First-principles data

CMoNTa (No. 164) by PET-MAD-S 1.6 (machine-learned potential) → formation energy -0.48 eV per atom
3R-molybdenum disulfide (No. 160) by AFQMC → cohesive energy 5.292 eV/atom [experiment: MoS2 (P63/mmc): cohesive energy = 5.13 eV per atom (heats of formation)]
rhodium aluminide (RhAl) (No. 198) by HSE06 → volume 13.6 Å³ per atom
As2Pd2Y (No. 164) by HSE06 (remark: without LO-TO splitting) → highest zone-center phonon frequency 216 cm⁻¹
AuClCs3I2Rb (No. 6) by r²SCAN (remark: without LO-TO splitting) → highest zone-center phonon frequency 105 cm⁻¹
ordered Ta0.5Nb2.5Si (No. 115) by r²SCAN → density 8.788 g/cm³, mean distance to the nearest neighbour 2.602 Å, lattice constant a 5.077 Å, lattice constant c 5.144 Å, mean distance from Nb to its 14 nearest neighbours 2.965 Å, mean distance from Ta to its 14 nearest neighbours 2.955 Å
Ca2CdPt2 (No. 71) by BEEF-vdW → formation energy -0.82 eV per atom
PtZn3 (P63/mmc) by HSE12s → calculated band gap 0.00 eV
Cs2Na2TiTe4 (C222) by LDA (remark: doubtful: it includes the strain energy of another functional's geometry) → formation energy -0.92 eV per atom
InGaBAlAs4 (Pm), on the lattice of InGaBAlP4 by r²SCAN (remark: without LO-TO splitting) → highest zone-center phonon frequency 633 cm⁻¹
ordered Cs0.5Rb0.5AuF4 (No. 44) by PBEsol (remark: doubtful: the cell and its end members may not have kept one structure) → energy of mixing from CsAuF4 and RbAuF4 in the Immm structure 2.120 meV/atom
Pd2Ta (No. 71) by PBEsol → mean Fermi velocity 5.297 10⁵ m/s
CeCuOS (No. 129) by PBEsol → lattice constant a 3.838 Å, lattice constant c 8.327 Å, density 6.816 g/cm³, mean distance to the nearest neighbour 2.338 Å [experiment: a = 3.923, c = 8.348 Å (diffraction)]
MgZn2In2Se6 (P1), +2% biaxial strain in the (100) plane, other dimensions held by revPBE0 → calculated band gap 2.63 eV
Tl2Ga2S3Te (P3m1), at 1.5 GPa by rVV10 → volume 26.9 Å³ per atom
PdTa2 (No. 140) by r2SCAN+rVV10 → density of states within about 0.2 eV of the Fermi level 0.866 states/eV per atom
Ca2F8Sn (No. 12) by r2SCAN+D3(BJ)-ATM → formation energy -3.58 eV per atom
InIrLiNb (No. 216) by PBEsol → formation energy -0.44 eV per atom
Ba2SSe2 (No. 2) by AFQMC → cohesive energy 4.184 eV/atom
SnGe2SiS8 (P-4) by LMBJ (remark: doubtful) → hole mass (harmonic mean over directions) 2.012 m_e
InO4ScZn (No. 160) by SevenNet-0 (machine-learned potential) → elastic constant C44 46.57 GPa, Poisson's ratio (Hill average) 0.351, longitudinal speed of sound in a polycrystal 6.340 km/s, transverse speed of sound in a polycrystal 3.036 km/s, elastic Debye temperature 431.5 K
CdHg3Te4 (P-4m2), on the lattice of MgHg3Te4 by r²SCAN → lowest optical phonon at the zone centre (negative if imaginary) 15.85 cm⁻¹
CuH3Ni (No. 221), in the LiNiH3 lattice by r²SCAN → mean distance to the nearest neighbour 1.742 Å, mean distance from the Cu site to its 12 nearest neighbours 2.275 Å
F6RaSn (No. 148) by PBEsol → elastic constant C33 96.84 GPa, elastic constant C44 14.70 GPa, Poisson's ratio (Hill average) 0.227, longitudinal speed of sound in a polycrystal 3.167 km/s, transverse speed of sound in a polycrystal 1.883 km/s, elastic Debye temperature 249.2 K